Calculated properties

- CrB-type tungsten monoboride, under uniaxial strain of -0.5% in the [001] direction: r²SCAN+SOC volume 10.3 Å³/atom; vs measured: unstrained WB (I41/amd): volume 10.27 Å³/atom (diffraction)
- CoPtGeSi in Pmc2_1: MACE-MPA-0 (machine-learned potential) volume 14.2 Å³/atom
- MoO2I2 in C2/c: r²SCAN+rVV10 volume 24.7 Å³/atom
- In4GaP4Bi in Imm2: GFN1-xTB (tight binding) volume 28.0 Å³/atom
- SiSSe in Ima2, at 4 GPa: HSE06+D3 volume 22.5 Å³/atom
- Hf4AgN2S in P-6m2: optB88-vdW volume 15.3 Å³/atom
- BaSrBiBr in R-3m: rev-vdW-DF2 volume 43.2 Å³/atom
- ScInCu2O4 in P-6m2, 2/2 superlattice: PBEsol volume 13.1 Å³/atom
- Mg3Pd3In in R-3m: r²SCAN+SOC volume 18.1 Å³/atom
- ordered Cs0.5Rb0.5Br in P-6m2: vdW-DF-cx volume 43.1 Å³/atom
- Cs3Nb2BiO9 in P-3m1: optB88-vdW volume 16.0 Å³/atom
- PdGeTe in Pmn2_1: optPBE-vdW volume 22.8 Å³/atom